Compound	Symmetry	Case	Theory	Remark	Result	experimental value
B1 strontium selenide	-	-0.8% uniaxial strain along [110]	PBEsol	-	density 4.671 g/cm³; mean distance to the nearest neighbour 3.091 Å; shortest distance from Sr to its first shell of neighbours 3.091 Å; longest distance from Sr to its first shell of neighbours 3.099 Å; mean transverse strain 0.217 %	unstrained SrSe (Fm-3m): density 4.54 g/cm³
Ti2VC3	I4/mmm	-	PBEsol	-	calculated band gap 0.00 eV	-
D022 TaAl3	I4/mmm	-	PBEsol	-	volume 15.6 Å³ per atom	volume 15.75 Å³/atom (293 K, diffraction)
MgGeN2	P3m1	-	PBEsol	-	energy of formation -0.49 eV per atom	-
antifluorite sodium telluride	-	-	PBEsol	-	bulk modulus 20 GPa	-
NiS	P42/mmc	-	PET-OMAD-S (machine-learned potential)	-	volume 15.1 Å³ per atom	NiS (R3m): volume 13.96 Å³/atom (diffraction)
lucabindiite (KAs4O6Cl)	-	-	r²SCAN	-	hole mass (harmonic mean over directions) 1.340 m_e	-
B1 niobium carbide	-	+1.6% biaxial strain in the (111) plane	r²SCAN	-	calculated band gap 0.00 eV	unstrained NbC (Fm-3m): band gap 0 eV (a metal, no gap)
B2 TiRu	Pm-3m	at 6 GPa	PBEsol	-	calculated band gap 0.00 eV	TiRu (B2, Pm-3m) at ambient pressure: band gap 0 eV (a metal, no gap)
D022 TiAl3	I4/mmm	at 6 GPa	EAM (force field)	doubtful: it relaxed to a cell whose proportions differ from the given one's by over 8%	lowest optical phonon at the zone centre (negative if imaginary) 241.3 cm⁻¹	-
rock-salt barium sulfide	-	-	LDA	-	shear modulus (Hill average) 27.39 GPa; Young's modulus (Hill average) 69.70 GPa; elastic constant C11 116.6 GPa; elastic constant C12 18.23 GPa; elastic constant C44 18.11 GPa; Poisson's ratio (Hill average) 0.272	-
β-cristobalite SiO2	I-42d	-	non-SCC DFTB (tight binding)	-	volume 14.1 Å³ per atom	SiO2 (P3221): volume 12.55 Å³/atom (diffraction)